Comparing methods with experiment: formation energy

Rb4CdBr6 (R-3c)
- calculated, r2SCAN+rVV10: -1.759 eV/atom
- calculated, DFT (r2SCAN): -1.765 eV/atom
- measured: -1920 kJ/mol, or -1.81 eV per atom (formation enthalpy, by solution calorimetry)

shannonite Pb2O(CO3)
- calculated, r2SCAN+rVV10: -1.475 eV/atom
- calculated, DFT (r2SCAN): -1.441 eV/atom
- measured: -219.7 kcal/mol, or -1.361 eV/atom (formation enthalpy)
- measured: -219.5 kcal/mol, or -1.36 eV/atom (formation enthalpy, 298 K)
- measured: -920.5 kJ/mol, or -1.363 eV/atom (formation enthalpy, 298 K)

chalcopyrite ZnSnAs2
- calculated, SCAN: -0.203 eV/atom
- calculated, DFT (r2SCAN): -0.262 eV/atom
- calculated, PBE0: -0.259 eV/atom
- calculated, SevenNet-l3i5 (machine-learned potential): -0.195 eV/atom
- calculated, r2SCANh: -0.278 eV/atom
- measured: -58.6 kJ/mol, or -0.152 eV/atom (formation enthalpy)

monoclinic TcO2
- calculated, DFT-PBE: -1.439 eV/atom
- calculated, DFT (r2SCAN): -1.667 eV/atom
- calculated, DFT-PBEsol: -1.62 eV/atom
- calculated, optB86b-vdW: -1.674 eV/atom
- calculated, revPBE: -1.35 eV/atom
- measured: -103.7 kcal/mol, or -1.499 eV/atom (formation enthalpy, 298 K)
- measured: -433.3 kJ/mol, or -1.497 eV/atom (formation enthalpy, 298 K)
- measured: -433 kJ/mol, or -1.5 eV/atom (formation enthalpy, monoclinic)

beta-glycine (C2H5O2N)
- calculated, r2SCAN+rVV10: -0.636 eV/atom
- measured: -528.1 kJ/mol, or -0.5473 eV/atom (formation enthalpy, 298.15 K, Active Thermochemical Tables evaluation)

BaV2O6 (C222)
- calculated, DFT (LDA): -2.88 eV/atom
- calculated, hybrid DFT (HSE06): -2.717 eV/atom
- calculated, DFT (r2SCAN): -2.843 eV/atom
- calculated, HSEsol: -2.751 eV/atom
- calculated, DFT-PBEsol: -2.67 eV/atom
- measured: -2282 kJ/mol, or -2.6279 eV/atom (formation enthalpy, 298 K)

epsilon-Ag3Sn
- calculated, MACE-MPA-0 (machine-learned potential): -0.024 eV/atom
- calculated, DFT (LDA): -0.037 eV/atom
- calculated, DFT-PBEsol: -0.052 eV/atom
- calculated, DFT-PBE: -0.024 eV/atom
- calculated, hybrid DFT (HSE06): -0.031 eV/atom
- measured: -18.76 kJ/mol, or -0.04862 eV/atom (formation enthalpy, 298.15 K, solid-state EMF at 327-427 K)
- measured: -18.8 kJ/mol, or -0.0486 eV per atom (formation enthalpy, extrapolated from measurements at 327 to 427 K, at 298 K, by electromotive force measurements)
- measured: -16.8 kJ/mol, or -0.0435 eV/atom (formation enthalpy, 298 K)
- measured: -16.7 kJ/mol, or -0.0433 eV/atom (formation enthalpy, ε, 298 K, nominal composition Ag0.744Sn0.256, tin solution calorimetry)

RhO2 (P42/mnm)
- calculated, DFT-PBE: -0.759 eV/atom
- calculated, DFT (LDA): -1.171 eV/atom
- calculated, RPBE: -0.702 eV/atom
- calculated, DFT-PBEsol: -0.895 eV/atom
- calculated, DFT (r2SCAN): -0.956 eV/atom
- measured: -244.9 kJ/mol, or -0.8462 eV/atom (formation enthalpy, powder, 298.15 K, solid-state EMF cell)